DFT (PBEsol) gives the iron platinum boride FePt3B4 (Cm) (using the FeNi3B4 cell parameters) an electronic DOS in a window of about ±0.2 eV centered on the Fermi energy of 0.280 states/eV per atom.

CHGNet 0.3.0 (machine-learned potential) predicts that Re2MoO9 (P4/mmm) has a lowest zone-center optical phonon frequency (negative if imaginary) of -123.4 1/cm.

PET-MAD-S 1.6 (machine-learned potential) predicts that Cd6SeTe5 (P-3m1) has a bulk modulus B_0 of 51 GPa.

r2SCAN+rVV10 predicts that pilsenite (Bi4Te3) (R-3m) has a mean atomic volume of 34.9 Å³/atom. In experiments on Bi4Te3 (R-3m), the volume is 34.22 Å³/atom (diffraction).

DFT (PBEsol) gives hexagonal molybdenum phosphide ((0001) in-plane biaxial strain of -2%) an electronic DOS in a window of about ±0.2 eV centered on the Fermi energy of 0.352 states/eV per atom, a mean magnitude of the group velocity on the Fermi surface of 6.759 10⁵ m/s, a strain-induced change in total energy of 14.81 meV per atom and a mean in-plane stress σ_∥ (positive = tensile) of -8.322 GPa.

DFT (PBE) predicts that ScLuO3 (R-3c) has an electron effective mass m* of 0.66 m_e.

optB88-vdW predicts that a nanosheet of Sn3PbS2Se2 (+1.5% in-plane biaxial strain) (remark: doubtful) has a CBM depth below vacuum of 3.38 eV.

HSE06 hybrid DFT predicts that InGa3S4 (P3m1) (on the lattice of InGa3Se4) has a calculated E_g of 1.41 eV.

DFT (PBEsol) predicts that MoAg (Cmmm) has a v_t (polycrystal) of 2.325 km/s and a Debye characteristic temperature from elastic data of 311.0 K.

r2SCAN meta-GGA gives the palladium zinc chromium oxide PdZnCr4O8 (F-43m) a largest on-site spin moment of 2.880 μB.

DFT-LDA predicts that Chevrel-phase Mo6PbS8 (remark: doubtful: the average over energy may be far from the value at the Fermi level itself, and can even change the other way) has an electronic DOS in a window of about ±0.4 eV centered on the Fermi energy of 0.461 states/eV per atom.

DFT (PBEsol) predicts that TiWNi2 (P4/mmm) (remark: doubtful) has a largest on-site spin moment of 0.147 μB.